Calculated properties

formula	symmetry	case	theory	remark	calculated band gap [eV]	experiment
MgZnO2	P3m1	at 15 GPa	r²SCAN	-	2.6	MgZnO2 (alloy, P63mc): band gap = 4.5 eV (film)
Al3BN4	P-43m	-	HSE06@PBE	-	4.7	-
NiCo5Fe6	Cmmm, no. 65	+2% (100) biaxial strain, out-of-plane dimension fixed	PBE	-	0.0	-
LiVH4	I41md	-	revPBE	not the ground state	0.0	-
Al2Ga6P7As	P3m1, no. 156	(0001) in-plane biaxial strain of +0.75%	PBEsol	-	1.1	-
HfGeO4	I4_1/a, no. 88	-	HSE06@PBE	-	6.2	-
Ge3SeTe2	C2/m, no. 12	-	HSE03	-	0.4	-
spinel Cr2ZnO4	-	(001) in-plane biaxial strain of +1.2%	PBEsol	not the ground state	0.8	-
matlockite-type SrFCl	-	(001) in-plane biaxial strain of +2.4%	GW (G0W0 from PBE)	-	8.8	-
YGe2GaSe5	P3m1, no. 156	-	HSE06	-	0.5	-
Nb2TaN3	Immm, no. 71	-	LDA (VWN)	-	0.0	-
AlGa2P2Sb	Cm, no. 8	-	HSE06@PBE	-	1.3	-
NiCrCl3Br3	R3, no. 146	-	rev-vdW-DF2	-	0.0	-
MgLiH2	P4/mmm, no. 123	using the LiZnH2 cell parameters	WC	-	0.0	-
NbMnAs2	P-3m1, no. 164	+2% (0001) biaxial strain, out-of-plane dimension fixed	PW91	-	0.0	-
Ni3ZrSi8	C222, no. 21	-	PBEsol	-	0.0	-
SrAlSiH	P3m1	-	HSEsol	-	1.1	band gap = 0.63 eV (powder, optical absorption)
Ta3ZrC4	Cmmm	-	r²SCAN	-	0.0	-
MnTe2	Pa-3, no. 205	-	HSE03	-	0.0	-
In3GaTeSe3	Cm	-	HSE06@PBE	-	0.9	-
Li3SrInTe4	P-43m	-	r²SCAN	-	1.5	-
rock salt CdS	Fm-3m, no. 225	-	HSE03	-	1.1	CdS (phase not stated): band gap = 2.5 eV (macroscopic crystal)
Li2AgSb	Cmcm	+1.6% biaxial strain in the (001) plane	r²SCAN	-	0.5	-
Ge2Sc2Te5	P-3m1	+2% biaxial strain in the (0001) plane	HSE06	-	1.0	-